DFT results

[PET-OMat-S (machine-learned potential)] La2CrNiO6 (R-3): atomic volume = 12.1 Å³/atom
[GFN1-xTB (tight binding)] NbTi3N4 (Pmmm): atomic volume = 8.5 Å³/atom
[PET-OMAD-S+D3(BJ) (machine-learned potential)] rutile GeO2 (P42/mnm): atomic volume = 9.3 Å³/atom; vs measured: volume 9.20 Å³/atom (diffraction)
[DFT (r2SCAN)] BaCu2GeS3Se (P1), +2% biaxial strain in the (100) plane: atomic volume = 23.6 Å³/atom
[vdW-DF3-opt1] SrPdSiGe2 (Fmm2): atomic volume = 19.7 Å³/atom
[HSEsol] CrReFeAl (Pmmm): atomic volume = 12.1 Å³/atom
[hybrid DFT (HSE06)] Au2CdSnS4 (I-42m): atomic volume = 24.2 Å³/atom
[hybrid DFT (HSE06)] In2Ga2Sb3As (P3m1): atomic volume = 30.5 Å³/atom
[DFT-PBEsol] Zr4Pt4PbGeSn2 (Cm): atomic volume = 20.9 Å³/atom
[DFT (LDA)] Zr2WIn (P4/mmm): atomic volume = 19.3 Å³/atom
[hybrid DFT (HSE06)] In3AlP2As2 (Cm): atomic volume = 25.5 Å³/atom
[DFT-PBEsol] ordered Sn0.25Si0.75O2 (P-4): atomic volume = 16.3 Å³/atom
[r2SCAN+D3(BJ)+SOC] rock-salt zinc oxide: atomic volume = 9.6 Å³/atom; vs measured: ZnO (P63mc): volume 11.90 Å³/atom (293 K, diffraction)
[hybrid DFT (HSE06)] WC-type ZrSe: atomic volume = 19.7 Å³/atom
[PET-MAD-S 1.6+D3(BJ) (machine-learned potential)] NaSnN (P6_3mc): atomic volume = 17.0 Å³/atom; vs measured: volume 17.44 Å³/atom (220 K, diffraction)
[PET-OMat-S (machine-learned potential)] Ta3Tl (P4/mmm), at 4.5 GPa: atomic volume = 18.8 Å³/atom